Simulation summary

compound  space group  case  observed  theory  calculated band gap [eV]
monoclinic Ta2VCN2  Cm  -  -  HSE06  0.0
Ba2ZrTiO6  Fm-3m  +1.5% uniaxial strain along [111], other dimensions held  unstrained Ba2ZrTiO6 (alloy, Pm-3m): band gap 3.3 eV (diffuse reflectance)  TM  2.4
trigonal RhAg  P-3m1  -  -  HSE06  0.0
chalcopyrite CuGaSe2  -  -  band gap 1.7 eV (chalcopyrite)  r2SCAN0  2.2
cubic PtIrCu2  Fm-3m  on the lattice of PtAgCu2  -  PBEsol  0.0
NbVB8  C2/m  at 6 GPa  -  HISS  0.0
LiVF6  C2/m  -2.4% uniaxial strain along [001]  -  v2-sregTM  3.2
rhombohedral Mo2Si3C5  R3m  -1.5% uniaxial strain along [0001], other dimensions held  -  optB88-vdW  0.0
monoclinic CGe  C2/m  -  -  HSE06  0.7
V8Rh  I4/mmm  +2.4% uniaxial strain along [001]  -  MS-PBEl  0.0
Hf2TaCN2  I4mm  -  -  HSE12s+SOC  0.0
hexagonal Y2Pt2Te  P-6m2  -  -  r2SCAN+rVV10  0.0